As measured, unstrained RbMnSb (P4/nmm) has a = 4.733, c = 8.464 Å (diffraction). When RbMnSb [No. 129] (under -1.5% of biaxial strain in the (001) plane (on the ordered crystal's own axes)) is calculated with PBEsol, the length of lattice vector a is 4.497 Å and the unit-cell edge length c is 8.721 Å.
When dimolybdenum nitride (Mo2N) [No. 166] is calculated with PBE, the near-Fermi-level density of states (DOS, window half-width ≈ 0.2 eV) is 0.585 states/eV per atom and the ⟨vF⟩ is 3.969 10⁵ m/s.
When PbFCl (P4/nmm) is measured, the volume is 20.32 Å³/atom (diffraction). We ran RPBE on matlockite (PbFCl) [P4/nmm] and found that its atomic volume is 22.3 Å³ per atom.
When Ge2Si [No. 139] is calculated with rev-vdW-DF2 (remark: doubtful: the k-mesh, or the interpolation on it, may be too coarse), the near-Fermi-level density of states (DOS, window half-width ≈ 0.2 eV) is 0.442 states/eV per atom and the ⟨vF⟩ is 11.06 10⁵ m/s.
When HfNb2VC4 [R3m] is calculated with PBE, the length of lattice vector a is 3.153 Å and the unit-cell edge length c is 30.71 Å.
We ran PBEsol on a (1 0 0)-oriented surface of lanthanum orthotantalate (LaTaO4) [No. 119] (8.0 Å film) and found that its electron affinity (EA) is 2.54 eV.
We ran PBE on P substituting for Te in Cd2SeTe [P3m1] (1 in 9) and found that its substitution energy E_sub is 1.39 eV.
We ran LDA on a (1 0 0)-oriented surface of ordered Si0.5Ge0.5 [No. 40] (7.8 Å film, hydrogen-capped) and found that its ionization potential (IP) is 4.69 eV.